First-principles data

Compound  Space group  System  Method  Remark  Result  measured
tetragonal Zn₂MnBa₂Sb₂O₂  #139  -  r2SCAN+SOC  -  magnetic moment 0.5 μB per atom  -
tetragonal Al₅P₂AsSb₂  #119  -  revTPSS  -  volume 24 Å³ per atom  -
trigonal Si₄CGe₃  #156  -  r²SCAN  -  lowest optical phonon at the zone centre (negative if imaginary) 65.46 cm⁻¹  -
Ti4RuCu  P4/mmm  -  GGA-PBEsol  -  formation energy -0.3 eV per atom  -
2H-tin disulfide  #164  +2.25% shear strain between [0001] and [11-20]  rVV10  -  lowest optical phonon at the zone centre (negative if imaginary) 180.3 cm⁻¹  -
tetragonal IrW₂Ta₂  #139  -  DFT-LDA  -  volume 16 Å³ per atom  -
cubic Hf₄O  #221  -  GGA-PBEsol  -  volume 18 Å³ per atom  -
tetragonal Ti₃GeO₈  #115  -  HSE  doubtful: it includes the strain energy of another functional's geometry  formation energy -2.8 eV per atom  -
tetragonal MoNbTa  #139  -  r2SCAN+SOC  -  formation energy -0.1 eV per atom  -
TiGe  P4/mmm  -  GGA-PBEsol  -  volume 17 Å³ per atom  -
monoclinic SnGeSTe  #6  +0.5% biaxial strain in the (100) plane  GGA-PBEsol  -  lowest optical phonon at the zone centre (negative if imaginary) 55.04 cm⁻¹  -
tetragonal InLi₅F₈  #119  -  r²SCAN  -  bulk modulus 84 GPa  -
hexagonal lithium peroxide  -  -1.5% uniaxial strain along [11-20], other dimensions held  GGA-PBEsol  -  energy relative to the unstrained cell 1.341 meV/atom; uniaxial stress, positive in tension -2.739 GPa  -
SnGeSSe  Pmn21  -  vdW-DF3-opt1  -  formation energy -0.4 eV per atom  -
monoclinic ZnCdMg₂SeS₃  #6  -  GGA-PBEsol  -  bulk modulus 59 GPa  -
ferroelectric lithium tantalate  #161  -  GGA-PBEsol  -  bulk modulus 131 GPa  bulk modulus 126.36 GPa (trigonal, 298 K, Hill average of measured adiabatic single-crystal elastic constants)
trigonal HfSc₂SrO₆  #164  -  DD-r2SCANH  -  computed smallest direct gap 5.954 eV  -
monoclinic Sn₂Ga₂Zn₂Sb₅P  #5  -  GGA-PBEsol  without LO-TO splitting  highest zone-center phonon 297 cm⁻¹  -
trigonal Zn₃Cd₃S₅Te  #156  -  HSE  -  computed smallest direct gap 0.470 eV  -
B20 cobalt monosilicide  -  +1.5% uniaxial strain along [111]  DFT-LDA  -  computed band gap 0.0 eV  -
tetragonal zinc gallium selenide  #111  -  GGA-PBEsol  without LO-TO splitting  highest zone-center phonon 267 cm⁻¹  ZnGa2Se4 (alloy, I-42m): highest zone-centre phonon 265.3 cm⁻¹ (Raman)
trigonal Zn₂Pt₂YSr  #164  -  HSE  without LO-TO splitting  highest zone-center phonon 200 cm⁻¹  -
orthorhombic Pb₂PtCaO₆  #65  at 5 GPa  GGA-PBEsol  -  lowest optical phonon at the zone centre (negative if imaginary) 70.41 cm⁻¹  -
tetragonal palladium oxide  #131  -  SCAN+rVV10  -  volume 12 Å³ per atom  volume 12.23 Å³/atom (diffraction)